First-principles data

C$_6$H$_5$ClN$_2$ (space group #2) was studied in HISS, where its computed lowest direct band-gap energy E$_{dir}$ equals 4.085 eV.

As measured, NbNi3 (Pmmn) has a volume of 12.32 Å³/atom (diffraction). NbNi3 (space group Pmmn) was studied in DFT (PBEsol), where its V/N equals 11.9 A^3/atom.

HfPtGe (space group #62) (+1% (010) biaxial strain) was studied in HSE12s, where its total energy per atom referenced to zero strain equals 3.101 meV atom⁻¹ and its direction-averaged in-plane stress σ$_{ip}$ (positive for tension) equals 2.939 GPa.

Ta3W3Mo2 (space group Immm) was studied in PET-OMat-S (machine-learned potential), where its minimum optical phonon frequency ω$_{min}$ at the Γ point (imaginary modes negative) equals 84.37 cm^-1.

AuGe$_4$BiSb$_4$ (space group #3) (pressure: 3 GPa) was studied in DFT (PBEsol), where its electronic DOS in a window of about ±0.2 eV centered on the Fermi energy equals 0.450 states/eV per atom.

KBaMo6Se6 (space group P-6) was studied in HSE06 hybrid DFT, where its computed bandgap equals 0.00 eV.

Within r2SCAN meta-GGA, PtPdAgIn (space group #47) is found to have a V/N of 16.7 A^3/atom.

Experimentally, unstrained SnS (orthorhombic, Pnma) has a band gap of 1.07 eV (ceramic). Within vdW-DF-C09, SnS (space group #63) (using the ZnS cell parameters) is found to have a computed bandgap of 0.00 eV.

HfRhGa (space group Pnma) was studied in r2SCAN meta-GGA, where its electronic DOS in a window of about ±0.4 eV centered on the Fermi energy equals 0.445 states/eV per atom.

Ga4NAs3 (space group Cm) (at 5 GPa) was studied in SevenNet-0 (machine-learned potential), where its V/N equals 19.0 A^3/atom.

Within AM05, Ru$_3$GaC (space group #221) is found to have a formation enthalpy of 0.04 eV per atom.

Within r2SCAN meta-GGA, RaP$_2$O$_6$ (space group #162) (using the RaAs$_2$O$_6$ cell parameters) is found to have a c$_{33}$ of 138.4 GPa, a c$_{44}$ of 40.08 GPa, a Hill-averaged Poisson ratio of 0.180, a longitudinal sound velocity v$_l$ (polycrystalline) of 5.461 km s⁻¹, a v$_t$ (polycrystal) of 3.410 km s⁻¹ and a θ$_D$ from the mean sound velocity of 463.2 K.

Within r2SCAN meta-GGA, InAl$_2$P$_3$ (space group #12) (pressure: 1.5 GPa) is found to have a V/N of 22.1 A^3/atom.

Within r2SCAN meta-GGA, InGaO$_3$ (space group #169) (-2% strain applied along the [0001] axis) is found to have a total energy per atom referenced to zero strain of 1.557 meV atom⁻¹ and a uniaxial stress (+ tensile, − compressive) of -1.498 GPa.

Within optB88-vdW, Au$_2$InSn (space group #59) (P21/m starting geometry) (remark: doubtful: it includes the strain energy of another functional's geometry) is found to have an energy relative to the Pmmn phase of -0.020 meV atom⁻¹.

Within DFT (PBEsol), Ru$_2$CoSi (space group #216) (using the Fe$_2$CoSi cell parameters) is found to have an electronic DOS in a window of about ±0.2 eV centered on the Fermi energy of 1.166 states/eV per atom, a mean carrier speed at the Fermi energy of 2.203 10⁵ m/s, a spin polarization near the Fermi level of -39.04 %, a c$_{11}$ of 370.4 GPa, a c$_{12}$ of 605.4 GPa and a c$_{44}$ of 81.12 GPa.

Within GFN1-xTB (tight binding), PbGe2Si5 (space group Pmm2) (at 4 GPa) is found to have a V/N of 23.5 A^3/atom.

Ru$_5$Ni$_2$Si$_4$ (space group #156) was studied in r2SCAN meta-GGA, where its electronic DOS in a window of about ±0.4 eV centered on the Fermi energy equals 0.632 states/eV per atom.

La$_2$PdPtGa$_2$N$_2$ (space group #11) was studied in r2SCAN meta-GGA, where its V/N equals 17.6 A^3/atom.

Ta$_3$Ti$_3$Ir$_2$ (space group #155) was studied in HISS, where its electronic DOS in a window of about ±0.2 eV centered on the Fermi energy equals 0.506 states/eV per atom.

VO$_2$ (space group #205) was studied in DFT-LDA, where its magnetic moment per atom equals 0.33 μ_B/atom.

ordered In$_{0.75}$Ga$_{0.25}$P$_{0.25}$As$_{0.75}$ (space group #156) (-1.5% (0001) biaxial strain) was studied in MACE-MPA-0+D3(BJ) (machine-learned potential), where its V/N equals 26.0 A^3/atom.

Within DFT (PBEsol), KTlZn2P2 (space group P-3m1) is found to have a V/N of 23.2 A^3/atom.

Within r2SCAN+rVV10, Nb$_2$SnSe$_6$ (space group #12) is found to have a V/N of 24.1 A^3/atom.

Eu$_2$Pt$_6$Si (space group #12) was studied in DFT (PBEsol), where its electronic DOS in a window of about ±0.2 eV centered on the Fermi energy equals 2.223 states/eV per atom, its spin polarization near the Fermi level equals 83.51 %, its shear modulus (VRH average) equals 57.99 GPa, its Young's modulus (Voigt–Reuss–Hill average) equals 156.1 GPa, its largest local spin magnetic moment μ$_{spin}$ equals 6.530 μB and its Hill-averaged Poisson ratio equals 0.345.

Within DFT (PBEsol), Re$_3$Pb (space group #99) (using the Mn$_3$Pb cell parameters) is found to have an electronic DOS in a window of about ±0.4 eV centered on the Fermi energy of 1.014 states/eV per atom.

Within PET-OMat-S (machine-learned potential), Hf$_2$Ni$_4$ZnGa (space group #164) is found to have a minimum optical phonon frequency ω$_{min}$ at the Γ point (imaginary modes negative) of 93.01 cm^-1.

Within r2SCAN meta-GGA, CsRbOsO$_4$ (space group #82) (I$\bar{4}$ chemical order, 78% hetero-pairs) is found to have a V/N of 27.0 A^3/atom.

SrMg$_2$Pt (space group #63) was studied in DFT (PBEsol), where its V/N equals 24.2 A^3/atom.

BaPdF$_5$ (space group #71) was studied in PBEsol+DMFT, where its computed bandgap equals 0.79 eV.

VFe$_2$Al (space group #123) was studied in HSE06 hybrid DFT, where its V/N equals 11.3 A^3/atom.

Within r2SCAN meta-GGA, BaNi$_2$Si (space group #194) is found to have a formation enthalpy of -0.44 eV per atom.